With DFT-HSE06, we obtain for CuBS2 (I-42d) a net moment of 0.00 μB/atom.
With DFT-r2SCAN, we obtain for tetragonal Sm-Cu-Sn compound SmCu2Sn2 (P4/nmm, No. 129) (remark: 4f moments left out) a net moment of 0.00 μB/atom.
Calculations on CuAlTeS (I212121) with r²SCAN+rVV10 yield a net moment of 0.00 μB/atom.
Calculations on LiGeF5 (C2/c) with DFT-r2SCAN yield a net moment of 0.00 μB/atom.
With r²SCAN+U, we obtain for ZrV3O9 (Cc) a net moment of 0.00 μB/atom.
With DFT-r2SCAN, we obtain for hexagonal YInO3 (P63cm, No. 185) a net moment of 0.00 μB/atom.
With DFT-r2SCAN, we obtain for monoclinic LiPrO2 (lithium praseodymium oxide) (P21/c, No. 14) (remark: 4f moments left out) a net moment of 0.00 μB/atom.
With DFT-r2SCAN, we obtain for Th (Fm-3m) a net moment of 0.00 μB/atom.
With r²SCAN+rVV10, we obtain for monoclinic C2H6O2Se (C2/c, No. 15) a net moment of 0.00 μB/atom.
Calculations on rhombohedral Fe-Co-In compound Fe4CoIn2 (R-3m, No. 166) with DFT-r2SCAN yield a net moment of 1.71 μB/atom.
With DFT-r2SCAN, we obtain for orthorhombic Y3GaO (yttrium gallium oxide) (Cmcm, No. 63) a net moment of 0.00 μB/atom.
Calculations on tetragonal Fe5SiB2 (I4/mcm, No. 140) with DFT-r2SCAN yield a net moment of 1.41 μB/atom. When it is measured, the saturation moment per atom is 1.133 μB (tetragonal Cr5B3 type, ceramic, 5 K, SQUID magnetometry).